Formula, Space group, Method, Remark, Result, observed
TeO₂F₂, No. 167, HSE06 hybrid DFT, -, calculated E_gap 3.7 eV, -
high-temperature monoclinic BiPO₄, -, DD-r2SCANH with spin-orbit coupling, -, calculated E_gap 5.8 eV, "band gap = 4.54 eV (powder, diffuse reflectance)"
Cs3Co2F9, P1, r2SCAN+U, the magnetic order is undecided, total magnetic moment per atom 0.6 μB/atom, -
Rb₂MnPdF₆, No. 225, r2SCAN+U, -, ΔE_f -2.6 eV/atom, -
Fe₄Co₄C, No. 139, r2SCAN meta-GGA, -, "highest magnetic moment on any atom 2.75 Bohr magnetons; net magnetization 2.13 T; magnitude of the spin polarization at the Fermi level 40 %; lowest energy among non-FM spin configurations, referenced to FM 325 meV per magnetic atom", -
Na3AlP2, Ibam, vdW-DF3-opt2, -, total magnetic moment per atom 0.0 μB/atom, -
La₂MnSi₂H₂, No. 63, r2SCAN meta-GGA, -, ρ_calc 5.25 g cm⁻³; E_hull (compound itself excluded from the hull) 6 meV atom⁻¹; E_coh 4.33 eV/atom; DOS at the Fermi level 0.14 per eV per atom, -
ScSCl, No. 59, r2SCAN+rVV10, -, total magnetic moment per atom 0.0 μB/atom, -